First-principles data

## zinc-blende AlAs [F-43m, no. 216]
PBE results
atomic volume: 23.6 A^3/atom
measured: volume 22.67 Å³/atom (diffraction)

## NiFe [Pm-3m]
PBEsol results
remark: doubtful: it includes the strain energy of another functional's geometry
formation energy per atom: 0.13 eV atom⁻¹

## MgGa2GeN4 [Pmm2]
PBEsol+D3 results
remark: without LO-TO splitting
highest-frequency Γ mode without LO–TO splitting: 756 cm⁻¹

## hexagonal MoLa2N2O2 [P-6m2, no. 187], under 5 GPa pressure
PBE results
remark: doubtful
spin polarization ratio near the Fermi energy: -30.29 %

## rhombohedral VGaGe2 [R3m, no. 160]
PBE+D3(BJ) results
atomic volume: 16.3 A^3/atom

## trigonal In4Te2SeS [P3m1, no. 156]
PET-OMat-S+D3(BJ) (machine-learned potential) results
minimum optical phonon frequency ω_min at the Γ point (imaginary modes negative): 17.14 cm⁻¹

## Sc3Al2InN6 [P31m], on the lattice of Ga3Al2InN6
PBEsol results
⟨d_NN⟩: 1.908 Å
⟨d⟩ from the Sc site to its 4 NNs: 1.997 Å

## ZrPtSi2 [Pmn21], -1.5% biaxial strain in the (001) plane
PBEsol results
unit-cell edge length a: 4.003 Å
unit-cell parameter b: 5.664 Å
unit cell dimension c: 5.380 Å
mass per unit volume: 9.324 g/cm^3
⟨d_NN⟩: 2.545 Å
distance from zirconium to the closest atom in its first coordination shell: 2.732 Å

## hexagonal Mo3NaO9 [P6/mmm, no. 191]
LDA results
calculated VBM–CBM gap: 0.00 eV

## 2H-CuScO2 [P63/mmc]
PBE results
atomic volume: 13.1 A^3/atom
measured: volume 12.74 Å³/atom (290 K, diffraction)

## orthorhombic Fe2Lu5C7 [Cmmm, no. 65]
PBE results
atomic volume: 12.8 A^3/atom

## monoclinic ZrGeSi2O8 [Pm, no. 6]
SevenNet-0 (machine-learned potential) results
atomic volume: 9.7 A^3/atom

## cubic ZnPdBe4 [F-43m, no. 216]
PET-OMat-S (machine-learned potential) results
remark: without LO-TO splitting
highest-frequency Γ mode without LO–TO splitting: 766 cm⁻¹

## ZrP2S6 [Fdd2], -2.4% biaxial strain in the (100) plane
PBE results
remark: doubtful
electron band mass: 2.00 mₑ

## monoclinic Mn2Ag4Rb2O5 [P21/c, no. 14]
PBE+U results
atomic volume: 17.7 A^3/atom

## monoclinic Bi4AsTe4I [C2/m, no. 12]
PBE+D3(BJ) results
atomic volume: 32.9 A^3/atom